First-principles data

DFT (r2SCAN) gives KNaYScTe4 (P2/m) (remark: without LO-TO splitting) a highest-frequency Γ mode without LO–TO splitting of 217 cm^-1. DFT (PBEsol) predicts that LaCoAl4Ge2 (lanthanum cobalt aluminum germanide) (R-3m) (remark: without LO-TO splitting) has a highest-frequency Γ mode without LO–TO splitting of 337 cm^-1. hybrid DFT (HSE06) predicts that cubic Zr2C has a calculated band gap of 0.0 eV. DFT (PBEsol) predicts that Fr2Mn2Br5Cl (Amm2) (remark: not the ground state) has a bulk modulus B_0 of 15 GPa. TASK gives NiGa2O4 (nickel gallium oxide) (P-3m1) a calculated band gap of 0.4 eV. Experimentally, NiGa2O4 (alloy, Fd-3m) has a band gap of 3.8 eV (film, spectroscopic ellipsometry). hybrid DFT (HSE06) gives Zr4CN3 (P-3m1) a calculated band gap of 0.0 eV. WC predicts that CaCo2GeP (I4mm) has an electronic DOS in a window of about ±0.2 eV centered on the Fermi energy of 0.713 states/eV per atom. SevenNet-l3i5 (machine-learned potential) gives HfGeO4 (I41/a) (+2.4% biaxial strain in the (001) plane) a strain energy of 15.85 meV/atom and a mean in-plane normal stress in the tension-positive convention of 9.776 GPa. DFT (PBEsol) predicts that the Ru-Pd-Ni compound RuPdNi2 (P4/mmm) has a Debye temperature (elastic) of 437.3 K. DFT (r2SCAN) predicts that K4H2ClBr (P2/m) (biaxially strained by +3% in the (001) plane) (remark: without LO-TO splitting) has a highest-frequency Γ mode without LO–TO splitting of 583 cm^-1. DFT (PBEsol) gives GaVO4 (I-4) a mean atomic volume of 20 Å³ per atom. PET-MAD-S 1.6 (machine-learned potential) gives MgScNO (P4/mmm) (uniaxially strained by -1.2% along [001]) a mean atomic volume of 10 Å³ per atom. r²SCAN50 predicts that CdAs2 (cadmium arsenide) (I4_122) (uniaxially strained by -1.6% along [001]) has a calculated band gap of 3.2 eV. In the lab, unstrained CdAs2 (I4122) shows a band gap of 1.0 eV (approximate value, crystalline). vdW-DF-cx predicts that LaBiCu2O2Te2 (P4mm) has an electronic DOS in a window of about ±0.2 eV centered on the Fermi energy of 0.106 states/eV per atom. WC predicts that KIF2 (P6_3/mmc) (biaxially strained by -3% in the (10-10) plane) has a strain energy of 4.762 meV/atom and a mean in-plane normal stress in the tension-positive convention of -1.016 GPa. DFT (r2SCAN) gives Zn2CdGe3As6 (C2) an electronic DOS in a window of about ±0.4 eV centered on the Fermi energy of 0.096 states/eV per atom.